Simulation summary

Within DFT-LDA, C<sub>8</sub>H<sub>12</sub>S<sub>4</sub> in P-1, triclinic is found to have a theoretical E<sub>g</sub> of 1.47 eV. Within DFT (PBEsol), PSeU in P4/nmm, tetragonal (+0.8% uniaxial strain along [001]) is found to have a cell volume per atom of 19.8 Å³ per atom. Measurements on unstrained PSeU (P4/nmm) find a volume of 21.30 Å³/atom (diffraction). SSn<sub>2</sub>Te in P4/mmm, tetragonal was studied in DFT-LDA, where its ΔE relative to Amm2 equals 21.81 meV per atom. SeV<sub>3</sub> in I-42m, tetragonal was studied in r2SCAN meta-GGA, where its theoretical density equals 7.059 g/cm^3, its mean NN distance equals 2.432 angstrom, its unit-cell parameter a equals 9.596 angstrom, its lattice constant c equals 4.736 angstrom and its ⟨d⟩ from the Se site to its 8 NNs equals 2.467 angstrom. Pt10FeNi in P2/m was studied in r2SCAN+rVV10 (remark: not the ground state), where its near-Fermi-level density of states (DOS, window half-width ≈ 0.4 eV) equals 0.817 states/eV per atom, its degree of spin polarisation around E<sub>F</sub> equals -16.29 % and its highest spin moment of any atom equals 3.587 μB. Within r2SCAN+D3(BJ), alpha-oxygen in C2/m, monoclinic (at 3 GPa) is found to have a net magnetic moment μ of 1.00 μB/atom. Within MACE-MPA-0 (machine-learned potential), SiW in P2<sub>1</sub>3, cubic is found to have a Hill-averaged shear modulus G<sub>H</sub> of 73.13 GPa, a VRH-averaged elastic modulus E of 199.1 GPa, an elastic constant C<sub>11</sub> of 349.6 GPa, an elastic constant C<sub>12</sub> of 184.1 GPa, an elastic constant C<sub>44</sub> of 67.32 GPa and a ν<sub>H</sub> of 0.361. B<sub>6</sub>Ba<sub>2</sub>CaO<sub>12</sub> in R-3, rhombohedral was studied in DFT (PBEsol), where its electron band mass equals 0.54 m_0. AuW<sub>3</sub> in Pm-3n, cubic was studied in AM05, where its near-Fermi-level density of states (DOS, window half-width ≈ 0.2 eV) equals 0.690 states/eV per atom. Within GW (G0W0@PBEsol), Cd<sub>3</sub>Se<sub>3</sub>TeZn in Pm, monoclinic is found to have a theoretical E<sub>g</sub> of 1.30 eV. Within DFT-LDA, double perovskite Sr2AlTaO6 in Fm-3m (+1.5% biaxial strain in the (110) plane) is found to have an electron band mass of 0.76 m_0. Co<sub>2</sub>Mo<sub>2</sub>Nb<sub>3</sub> in R-3m, rhombohedral was studied in BEEF-vdW, where its near-Fermi-level density of states (DOS, window half-width ≈ 0.2 eV) equals 1.040 states/eV per atom, its degree of spin polarisation around E<sub>F</sub> equals 4.68 % and its highest spin moment of any atom equals 1.415 μB.